Fe3Rh3AsP2 (Pm) (on the lattice of Fe3Co3AsP2) was studied in DFT (PBE), where its computed energy band gap equals 0.00 eV.
Within PBE0, In₄N₃As (P3m1) is found to have a computed energy band gap of 0.00 eV.
InAl2Sb3 (P3m1) (+1.5% uniaxial strain along [1-100]) was studied in GW (G0W0 from PBE), where its computed energy band gap equals 0.85 eV.
2H-WSSe (P6₃mc) (+1% isotropic strain within the (0001) plane) was studied in r2SCAN meta-GGA, where its computed energy band gap equals 0.91 eV. When WSSe (P3m1) is measured, the optical gap is 1.89 eV (film, 1 layer, 4 K, reflectance contrast and photoluminescence).
Within DFT (PBEsol), GeTeO₄ (Cmmm) is found to have a computed energy band gap of 0.50 eV.
Within HSE06@PBE, ordered MoSe₀.₂₅Te₁.₇₅ (Pm) (-1.5% isotropic strain within the (001) plane) is found to have a computed energy band gap of 1.09 eV.
α-CdSO₄ ((001)-plane biaxial strain: +3%, cell clamped out of plane) was studied in DFT (PBE), where its computed energy band gap equals 2.74 eV.
Within PBE+D3(BJ), ReMo₂WS₈ (Cm) (-4.5% uniaxial strain parallel to [010]) is found to have a computed energy band gap of 0.00 eV.
Within HSEsol, GeGa4Te7 (P-3m1) is found to have a computed energy band gap of 0.00 eV.
TaSiC₂ (Pm) was studied in DFT (PBE), where its computed energy band gap equals 0.00 eV.
ordered ZnSe₀.₅Te₀.₅ (P3m1) was studied in HSE06@PBE, where its computed energy band gap equals 1.36 eV. In experiments on ZnSe0.5Te0.5 (alloy, F-43m), the band gap is 2.12 eV.
MnFe2 (C2/m) (+1.5% biaxial strain in the (001) plane) was studied in DFT-LDA, where its computed energy band gap equals 0.00 eV.